Calculated properties

Mg2SnGeAs4 (space group I-4, #82) | DFT-r2SCAN | E_f: -0.39 eV per atom
Ag2HgGeTeSe3 (space group P1, #1) | r2SCAN+rVV10 | E_f: -0.19 eV per atom
LiLa3Se4 (space group Pm-3m, #221) | DFT-PBEsol | E_f: -1.88 eV per atom
Co5Al6 (space group Immm, #71) | DFT-r2SCAN | E_f: -0.46 eV per atom
NiMnO2F2 (space group P2/c) | r2SCAN+U | E_f: -2.03 eV per atom
Mg6Pt (space group Cmcm, #63) | DFT-r2SCAN | E_f: -0.35 eV per atom [experiment: Mg6Pt (F-43m): formation enthalpy -206.5 kJ/mol (powder, 298 K, solution calorimetry)]
Mn7C3 (space group Pnma, #62) | DFT-r2SCAN | E_f: 0.01 eV per atom [experiment: formation enthalpy -112.2 kJ/mol (298 K)]
Nb2VCo3 (space group P63/mmc) | DFT-r2SCAN | E_f: -0.12 eV per atom
Zn2MoO4(TeO3) (space group P21) | DFT-HSE06 | E_f: -1.57 eV per atom
Tl2In (space group Cmmm) | DFT-r2SCAN | E_f: 0.03 eV per atom
Ca2Rh3Ge (space group R-3m, #166) | DFT-r2SCAN | E_f: -0.68 eV per atom
gamma-TiCu (space group P4/nmm, #129) | DFT-PBEsol | E_f: -0.14 eV per atom [experiment: formation enthalpy -22.2 kJ/mol (powder, calorimetry)]
FeIn3 (space group P42/mnm, #136) | DFT-r2SCAN | E_f: 0.06 eV per atom
Zr4MoC4 (space group I4/m, #87) | DFT-r2SCAN | E_f: -0.77 eV per atom
SrHfSiO5 (space group C2/c, #15) | r2SCAN+rVV10 | E_f: -3.51 eV per atom
HfFe6Ge6 (space group P6/mmm) | DFT-r2SCAN | E_f: -0.17 eV per atom